Simulation summary

Within HSE06, hexagonal Mg3N2 (P6_3/mmc) is found to have an E_form of -0.71 eV atom⁻¹. In experiments on Mg3N2 (Ia-3), the formation enthalpy is -460.7 kJ/mol (298 K). Within r2SCAN+SOC, the (010) surface plane of orthorhombic TiAu2Zn2 (Cmcm) (8.6 Å film) is found to have a specific surface energy of 1.19 J/m². Within r2SCAN, a Mo-on-Nb substitution (site 1 of 4) in monoclinic Ta2Nb4As3P3 (Cm) (1 in 12) is found to have a density of states within about 0.4 eV of the Fermi energy of 0.251 states/eV per atom. Within r2SCAN, a neutral Cr-on-Fe antisite defect (next to 1 Cr, 3 Fe and 8 Ni) in monoclinic CrFe5Ni6 (C2/m) (24-atom cell, from the pure elements) (remark: doubtful) is found to have a defect formation enthalpy ΔHf of 0.15 eV. Within HSE06, a neutral Pb-on-S antisite defect in orthorhombic PbCd3SSe3 (Pmm2) (32-atom cell) is found to have a calculated widest gap in the density of states around EF of 1.220 eV and a calculated ε(lowest unoccupied) − ε(highest occupied) of 1.220 eV. A Ga-on-Hg substitution (site 3 of 4) in monoclinic Hg4Zn3Se2Te5 (Cm) (1 in 12) was studied in HSE06 (remark: doubtful: it includes the strain energy of another functional's geometry), where its substitution energy E_sub equals -0.02 eV. Within r2SCAN, the neutral Fe vacancy in tetragonal Sc4FeRh3 (I4/mmm) (32-atom cell) is found to have a mean radial displacement of the defect's first coordination shell (positive outward) of 0.035 angstrom and a maximum change in position of a host atom of 0.037 angstrom. Within PBEsol, a Zr-on-Ta substitution in tetragonal TaVPd6 (P4/mmm) (1 in 4) is found to have a density of states within about 0.4 eV of the Fermi energy of 0.701 states/eV per atom, a total spin moment ms of the cell of 8.012 Bohr magnetons and a maximum local spin moment of 1.921 Bohr magnetons. A Bi-on-Cu substitution in cubic Pt7Cu (Fm-3m) (1 in 4) was studied in HSE06 (remark: doubtful), where its substitution energy E_sub equals 0.08 eV. Within HSE06, the (001) surface of BaSiTe3 (P-1) (7.9 Å film) is found to have a calculated minimum vertical band gap of 2.036 eV. Within PBEsol, monoclinic FeRu3P4 (C2) is found to have a mean atomic volume of 12.9 Å^3/atom. Within r2SCAN, trigonal HfZrO (P3m1) is found to have a mean atomic volume of 15.6 Å^3/atom. The (110) surface plane of tetragonal CaLa (P4/nmm) (7.9 Å film) was studied in WC, where its calculated Eg equals 0.00 eV. Within optB88-vdW, an Au-on-Ir substitution in tetragonal Mg4IrZn (I4/m) (1 in 10) (remark: doubtful: it includes the strain energy of another functional's geometry) is found to have a substitution energy E_sub of -0.27 eV. Within r2SCAN, a La-on-Sr substitution (9-fold site) in orthorhombic Sr5MgZn2 (Fmmm) (1 in 20) is found to have a density of states within about 0.4 eV of the Fermi energy of 1.074 states/eV per atom. Within r2SCAN, the neutral Ba vacancy in monoclinic BaZnIn (C2/m) (24-atom cell) is found to have a density of states within about 0.4 eV of the Fermi energy of 0.632 states/eV per atom. orthorhombic FeCo6Ga5 (Cmmm) was studied in HSE06, where its calculated Eg equals 0.00 eV. Within r2SCAN, AuGaTe2 (I-42d) is found to have a unit-cell parameter a of 6.268 angstrom and a cell parameter along the c axis of 12.25 angstrom. A neutral Ga interstitial in TiMnGaC (P63mc) (32-atom cell) was studied in PBEsol+DMFT, where its largest paramagnetic-state d-shell local moment at long times equals 0.808 Bohr magnetons and its largest instantaneous d-electron local moment equals 2.061 Bohr magnetons. Within mBEEF, monoclinic Y4GaAsS2 (P2/m) is found to have a density of states within about 0.4 eV of the Fermi energy of 0.279 states/eV per atom. Within rVV10, tetragonal LiMgWPd9 (I4/mmm) is found to have a density of states within about 0.4 eV of the Fermi energy of 0.779 states/eV per atom. The (100) surface of Hf2Ta3VC6 (C2/m) (9.4 Å film) was studied in r2SCAN, where its specific surface energy equals 3.68 J/m². Within r2SCAN, the (101) surface plane of tetragonal Y5Ru4Ni (P4/mmm) (13.2 Å film) is found to have an E_vac − EF of 3.19 eV. Within r2SCAN, tetragonal ordered Ba0.5Ca0.5Te2 (P4/nbm) is found to have an electron effective mass m* of 0.43 mₑ. The (010) surface plane of orthorhombic CaMgAuIn (Cmc2_1) (15.6 Å film) was studied in r2SCAN, where its specific surface energy equals 0.76 J/m². MgCd2S2Se (Imm2) was studied in MACE-MPA-0 (machine-learned potential), where its mean atomic volume equals 26.5 Å^3/atom. Within mBEEF, the (010) surface plane of orthorhombic Cr2CoC (Pnma) (9.7 Å film) (remark: doubtful) is found to have an E_vac − EF of 3.70 eV. Within r2SCAN, the (110) surface plane of tetragonal IrCoGe2 (P4/mmm) (8.2 Å film) (remark: doubtful: it includes the strain energy of another functional's geometry) is found to have a specific surface energy of 0.60 J/m². A C-on-N substitution (site 1 of 4) in hexagonal ordered Ta0.375Nb0.625N (P-6m2) (12.5% C) was studied in AM05, where its density of states within about 0.4 eV of the Fermi energy equals 0.246 states/eV per atom. The (110) surface plane of monoclinic Pd2Au2Cu (C2/m) (7.1 Å film) was studied in r2SCAN, where its specific surface energy equals 1.53 J/m². Within PBEsol, trigonal Rb2GeF6 is found to have a calculated density of 4.213 g/cm^3, an average nearest-neighbor distance of 2.072 angstrom, a unit-cell parameter a of 5.824 angstrom, a cell parameter along the c axis of 4.798 angstrom and a Rb–neighbour distance averaged over the 12 closest atoms of 2.989 angstrom. As measured, Rb2GeF6 (P-3m1) has a = 5.82, c = 4.79 Å (X-ray diffraction). tetragonal Co2PtNi2Al5 (P4mm) was studied in r2SCAN, where its density of states within about 0.4 eV of the Fermi energy equals 0.451 states/eV per atom.